Simulation summary

crystal & space group & system & measured & theory & remark & result \\
\hline
monoclinic ZnSnSi$_2$O$_6$ & C2/c & +2.25% biaxial strain in (100), no Poisson relaxation & - & r2SCAN & doubtful & hole effective mass (harmonic mean over directions) 5.694 m_e \\
trigonal PbSi$_2$CGe$_2$ & P3m1 & - & - & r2SCAN & doubtful: it includes the strain energy of another functional's geometry & enthalpy of formation 0.4 eV/atom \\
Ni7Al2Ge2 & P-6m2 & -2.25% biaxial strain in the (0001) plane, other dimensions held & - & PBE & - & average DOS within approximately ±0.4 eV of the Fermi level 0.480 states/eV per atom \\
tetragonal ZrSi$_5$N$_8$ & I$\bar{4}$ & - & - & HSE06@PBE & - & computed VBM–CBM gap 4.6 eV \\
hexagonal W$_2$NbCN$_2$ & P$\bar{6}$m2 & - & - & r2SCAN & - & average DOS within approximately ±0.2 eV of the Fermi level 0.280 states/eV per atom \\
Ba3SnHf2O9 & P4/mmm & - & - & PBE+rVV10L & - & computed VBM–CBM gap 2.4 eV \\
orthorhombic Al$_3$MgB$_8$ & Pmmm & +3.6% biaxial strain in (001), no Poisson relaxation & - & PET-MAD-S 1.6 (machine-learned potential) & without LO-TO splitting & ω$_{max}$(Γ) 874 1/cm \\
tetragonal TiZr$_2$HfSe$_8$ & P$\bar{4}$m2 & - & - & PBE & - & ρ 6.119 g/cm3; average nearest-neighbor distance 2.665 Å; unit cell dimension a 4.599 Å; c-axis lattice parameter 13.35 Å; average Se-site bond length (2 nearest neighbors) 2.665 Å \\
monoclinic Bi$_2$Sb$_2$Se$_3$Te$_3$ & Pm & under biaxial strain of -0.5% in the (001) plane & - & PBE+D3(BJ) & - & unit cell dimension a 7.249 Å; cell length b 4.180 Å; c-axis lattice parameter 10.19 Å; ρ 7.096 g/cm3; average nearest-neighbor distance 2.907 Å; distance from bismuth to the closest atom in its first coordination shell 2.867 Å \\
GeSb$_2$Te$_4$ & - & nanosheet & - & PBEsol & - & electron affinity (EA) 4.1 eV \\
tetragonal perovskite TiPbO$_3$ & - & at p = 10 GPa & - & PBE & - & computed smallest direct gap 1.690 eV \\
tetragonal NbHf$_2$N$_3$ & I4/mmm & - & - & PBEsol & - & average DOS within approximately ±0.2 eV of the Fermi level 0.348 states/eV per atom \\
LiInO2 & I41/amd & +1.2% biaxial strain in the (001) plane & LiInO2 (I41/amd): optical gap 4.0 eV (from a Tauc plot, at an unstated temperature, by diffuse reflectance, on a powder) & HSE06@PBE & - & computed VBM–CBM gap 3.3 eV \\
tetragonal BiMgK & P4/nmm & - & - & PBEsol+D3(BJ) & - & mean atomic volume 31 A^3/atom \\
tetragonal HgPbS$_2$ & P$\bar{4}$m2 & - & - & GW (G0W0@PBE) & - & computed smallest direct gap 1.514 eV \\
rhombohedral Hg$_2$NF & R3m & - & - & PBE+D3(BJ) & - & computed VBM–CBM gap 0.0 eV \\
orthorhombic Os$_2$ThB$_2$ & Fddd & under biaxial strain of +1.5% in the (010) plane & - & r2SCAN & - & mean atomic volume 15 A^3/atom \\
TiW & Cmmm & -2% biaxial strain in the (001) plane & - & PBE & - & mean atomic volume 16 A^3/atom \\
tetragonal TaYO$_4$ & P$\bar{4}$m2 & - & - & AM05 & doubtful & hole effective mass (harmonic mean over directions) 1.360 m_e \\
monoclinic CSi$_2$N$_4$ & P2$_1$/m & - & - & PBEsol & - & computed smallest direct gap 2.377 eV \\
rhombohedral ordered HgS$_{0.6}$Se$_{0.4}$ & R3m & under biaxial strain of +2% in the (0001) plane & - & Stillinger-Weber (force field) & - & E$_{strained}$ − E$_{unstrained}$ 6.452 meV/atom; half-trace of the in-plane stress tensor (compression negative) 1.941 GPa \\
orthorhombic Mo$_2$TiWTe$_8$ & Pmm2 & - & - & rev-vdW-DF2 & - & maximum first-shell bond length around titanium 2.793 Å \\
cubic Cr$_4$NiMgO$_8$ & F$\bar{4}$3m & +3.6% biaxial strain in (111), no Poisson relaxation & - & PBEsol & doubtful: a reported test of magnetic order or of stability may not show what is said of it & maximum local spin moment 2.389 μB \\
tetragonal YScLa$_2$O$_6$ & P4/mmm & - & - & PBEsol & - & enthalpy of formation -3.2 eV/atom \\